Compound & Symmetry & System & observed & Theory & Remark & Calculated band-gap energy [eV] \\
\hline
orthorhombic PdGa$_{5}$Nb$_{2}$ & C222, no. 21 & - & - & DFT (PBEsol) & - & 0.0 \\
monoclinic NbAlO$_{4}$ & P2/c, no. 13 & - & - & DFT-LDA & - & 3.2 \\
rhombohedral Mo$_{2}$O$_{3}$ & R-3c, no. 167 & +1.5% strain along [11-20], no Poisson relaxation & - & optB86b-vdW & - & 0.0 \\
trigonal TiSn$_{2}$Te$_{6}$ & P-3m1, no. 164 & - & - & HSE06+D3(BJ) & - & 0.0 \\
TaNbMoAl & P4mm & - & - & hybrid DFT (HSE06) & - & 0.0 \\
hexagonal SnV$_{3}$C$_{2}$ & P6$_{3}$/mmc, no. 194 & constrained to the V$_{3}$AlC$_{2}$ lattice & - & r2SCAN+rVV10 & - & 0.0 \\
tetragonal SnGa$_{2}$ZnAs$_{4}$ & I-42m, no. 121 & constrained to the CdGa$_{2}$SnAs$_{4}$ lattice & - & r2SCAN0 & - & 1.4 \\
rhombohedral SnAg$_{2}$Br$_{6}$ & R-3, no. 148 & at a pressure of 4 GPa & - & DD-RSH-CAM & - & 3.2 \\
cubic AgNaS & F-43m, no. 216 & - & - & DFT (PBEsol) & - & 0.2 \\
rhombohedral Zn$_{2}$CdS$_{3}$ & R3m, no. 160 & - & - & hybrid DFT (HSE06) & - & 2.7 \\
tetragonal Cu$_{2}$SrSiS$_{4}$ & I-42m, no. 121 & +3.6% (001) biaxial strain & unstrained Cu2SrSiS4 (trigonal): band gap 3.4 eV & PBEsol+D3(BJ)+U & - & 1.2 \\
trigonal RuSrTeO$_{6}$ & P312, no. 149 & at a pressure of 20 GPa & - & TPSSh & - & 1.1 \\
tetragonal Pt$_{3}$PdNi$_{4}$ & I4/mmm, no. 139 & - & - & DFT (r2SCAN) & - & 0.0 \\
cubic Mg$_{3}$GeN & Pm-3m, no. 221 & - & - & DFT-LDA & - & 0.0 \\
monoclinic SnCl$_{4}$ & C2/c, no. 15 & at a pressure of 3 GPa & - & HSE06+D3(BJ) & - & 4.4 \\
orthorhombic La$_{2}$TeSeF$_{2}$ & Amm2, no. 38 & - & - & r2SCAN+rVV10 & - & 1.1 \\
hexagonal PtCaAs & P-6m2, no. 187 & - & PtCaAs (I41md): band gap 0 eV (a metal, no gap) & vdW-DF2 & - & 0.0 \\
rhombohedral Ga$_{2}$CaP$_{2}$O$_{7}$ & R32, no. 155 & - & - & hybrid DFT (HSE06) & - & 4.9 \\
PdS2Cl6 & P-1 & at 1 GPa & - & LAK & - & 1.9 \\
orthorhombic SiS & Cmc2$_{1}$, no. 36 & +2% (010) biaxial strain & - & HSE06+D3(BJ) & doubtful & 0.6 \\
rhombohedral AuCs$_{2}$F & R-3m, no. 166 & - & - & SCAN & - & 3.0 \\
trigonal SrBe$_{2}$As$_{2}$ & P-3m1, no. 164 & - & - & HSE12 & - & 1.4 \\
orthorhombic Ni$_{5}$Au & Cmmm, no. 65 & - & - & hybrid DFT (HSE06) & doubtful: the cell isn't fully relaxed & 0.0 \\
tetragonal AgMgBa & P4/nmm, no. 129 & - & - & DFT (r2SCAN) & - & 0.0 \\
CdLaZnIn2 & I4mm & - & - & vdW-DF3-opt1 & - & 0.0 \\
tetragonal AlGe$_{2}$Sb & I-42d, no. 122 & - & - & optB88-vdW & - & 0.2 \\
tetragonal Cs$_{5}$HBr$_{4}$ & I4/m, no. 87 & - & - & DD-RSH-CAM+SOC & - & 5.8 \\
orthorhombic CuCa$_{2}$Si & Amm2, no. 38 & - & - & rev-vdW-DF2 & - & 0.0 \\
MgZnSe2 & R3m & at 1.5 GPa & - & MGGAC & - & 3.2 \\
monoclinic CdMg$_{5}$Te$_{6}$ & Pm, no. 6 & - & - & hybrid DFT (HSE06) & - & 2.8 \\
Ca3Ga3Ge2SbO14 & P321 & on the lattice of Sr3Ga3Ge2SbO14 & - & hybrid DFT (HSE06) & - & 4.7 \\
trigonal ZnMg$_{2}$As$_{2}$ & P3m1, no. 156 & -2.25% biaxial strain in (0001), no Poisson relaxation & - & AM05 & - & 0.5 \\